DFT results

ScInS2Se in P2/m by MACE-MPA-0 (machine-learned potential) → volume 23.4 Å³ per atom
L10 NiCu in #123 by PET-OMat-S (machine-learned potential) → formation energy 0.04 eV per atom
HgSb₃ in #221, in the HgBi₃ lattice by DFT (PBE) (remark: doubtful) → mean Fermi velocity 5.091 10⁵ m/s
CdZn2O3 in Cm by HSE06@PBE → calculated smallest direct gap 1.689 eV
GeMo₂SnTe₆ in #146, under biaxial strain of -1% in the (0001) plane by rev-vdW-DF2 → density of states within about 0.2 eV of the Fermi level 0.494 states/eV per atom, spin polarisation near the Fermi level 73.83 %, largest spin moment on one atom 1.858 μB, energy relative to the unstrained cell 1.403 meV/atom, mean in-plane stress, positive in tension -0.663 GPa
FePtPdNi in #47, 8 GPa by WC → density of states within about 0.2 eV of the Fermi level 0.788 states/eV per atom, mean Fermi velocity 3.181 10⁵ m/s, spin polarisation near the Fermi level -55.50 %, largest spin moment on one atom 3.129 μB
thallium lead iodide in #221 by DFT (PBE) → lowest optical phonon at the zone centre (negative if imaginary) -37.75 cm⁻¹, birefringence (extraordinary less ordinary index) 0.000
La₂FeAlO₆ in #123, 20 GPa by DFT (PBEsol) (remark: doubtful) → largest spin moment on one atom 1.411 μB
In₃P₂As in #156 by PBE+D3(BJ) (remark: doubtful: it includes the strain energy of another functional's geometry) → formation energy -0.18 eV per atom
Pt2SSe2Te in P3m1 by rev-vdW-DF2 (remark: without LO-TO splitting) → highest zone-center phonon 249 cm⁻¹
Sn₂Si₂CGe₃ in #160, 1 GPa by GFN1-xTB (tight binding) → volume 21.3 Å³ per atom
AlPN₂ in #187 by PBE+D3(BJ) → density of states within about 0.2 eV of the Fermi level 0.380 states/eV per atom, mean Fermi velocity 5.032 10⁵ m/s
spinel cadmium indate by DFT (PBEsol) → electron effective mass 0.14 electron masses
ferrous oxide in #225, relaxed from the rocksalt structure by DFT (PBEsol) → density of states within about 0.2 eV of the Fermi level 0.645 states/eV per atom, spin polarisation near the Fermi level -98.72 %, largest spin moment on one atom 3.537 μB; vs experimental value: ordered moment = 4.03 μB (for Fe, for the composition Fe₀.₉₉O, at 8 K, by neutron diffraction, on a powder)
Cs₂RbGe₃I₉ in #164 by DFT (PBEsol) (remark: doubtful: it includes the strain energy of another functional's geometry) → formation energy -0.99 eV per atom
Sr₄Fe₆WO₁₆ in #42 by r2SCAN meta-GGA → magnetic moment 0.00 μB per atom
RuCu₂Co₃ in #156 by DFT (PBE) → magnetic moment 0.74 μB per atom
nickel thiophosphate in #12, +1% equibiaxial strain in (001), other strain components zero by r2SCAN meta-GGA (remark: doubtful) → electron effective mass 1.82 electron masses
KLiTe2 in P63/mmc by HSE06 hybrid DFT → calculated smallest direct gap 0.800 eV
SnGe₃Se₂Te₂ in #6, under biaxial strain of -1% in the (001) plane by DFT-LDA → volume 24.6 Å³ per atom
Li3Ni3AgO8 in R-3m, at 10 GPa by DFT (PBEsol) → change in volume -8.437 %
GeSi₂N₄ in #6, under biaxial strain of -0.8% in the (001) plane by GFN1-xTB (tight binding) → calculated band gap 3.75 eV
HfZr₂TiO₈ in #25 by DFT (PBEsol) → volume 10.4 Å³ per atom
Ti₃WC₄ in #221 by DFT (PBE) → volume 10.2 Å³ per atom
ZrCd₂ in #227 by DFT (PBE) → density 8.082 g/cm³, mean distance to the nearest neighbour 3.006 Å, lattice constant a 8.039 Å, mean distance from the Cd site to its 6 nearest neighbours 2.842 Å
MoNiSi₄ in #166, 2.5 GPa by DFT-LDA → calculated band gap 0.00 eV
HfMo₃N₄ in #10, under +2.25% shear between [001] and [010] by SevenNet-0 (machine-learned potential) → energy relative to the unstrained cell 1.823 meV/atom, shear stress 2.489 GPa
platinum ditelluride, 2D form by optB88-vdW (remark: without LO-TO splitting) → highest zone-center phonon 174 cm⁻¹
CrWN₂ in #156, ordering with P3m1 symmetry, 6% of pairs unlike by DFT (PBE) → calculated band gap 0.00 eV
WGeSi in #107, +1.5% equibiaxial strain in (001), other strain components zero by DFT (PBE) → mean distance to the nearest neighbour 2.653 Å, shortest distance from W to its first shell of neighbours 2.679 Å, longest distance from W to its first shell of neighbours 2.764 Å
L12 Ni₃Pd by DFT (PBEsol) (remark: without LO-TO splitting) → highest zone-center phonon 275 cm⁻¹
SnGeSSe, sheet, +1% uniaxial strain along a shortest lattice vector by HSE06@PBE (remark: doubtful: the k-points may have missed a band edge, or a crossing of bands) → electron affinity 3.42 eV